First-principles data

YMg2In3 (Cmmm) | r2SCAN meta-GGA | elastic shear modulus: 36.5 GPa | tensile modulus: 89.7 GPa | Poisson's ratio (μ): 0.23 | density: 5.66 g cm⁻³ | bulk modulus of elasticity: 55.1 GPa | universal anisotropy index (5G_V/GR + KV/KR − 6): 0.19
CrTaO4 (C2/m) | r2SCAN+U | elastic shear modulus: 77.6 GPa | tensile modulus: 205 GPa | Poisson's ratio (μ): 0.32 | density: 6.58 g cm⁻³ | bulk modulus of elasticity: 189 GPa | universal anisotropy index (5G_V/GR + KV/KR − 6): 1.1; vs observed: CrTaO4 (alloy, P42/mnm): shear modulus 107 GPa, Young's modulus 268 GPa, bulk modulus 181 GPa
MgPt2Zn (I4/mmm) | r2SCAN meta-GGA | elastic shear modulus: 68.4 GPa | tensile modulus: 180 GPa | Poisson's ratio (μ): 0.32 | density: 13.5 g cm⁻³ | bulk modulus of elasticity: 165 GPa | universal anisotropy index (5G_V/GR + KV/KR − 6): 0.98
Mg2In2SeS4 (P-3m1) | r2SCAN+rVV10 | elastic shear modulus: 20.3 GPa | tensile modulus: 52.5 GPa | Poisson's ratio (μ): 0.30 | density: 3.91 g cm⁻³ | bulk modulus of elasticity: 40.9 GPa | universal anisotropy index (5G_V/GR + KV/KR − 6): 1.1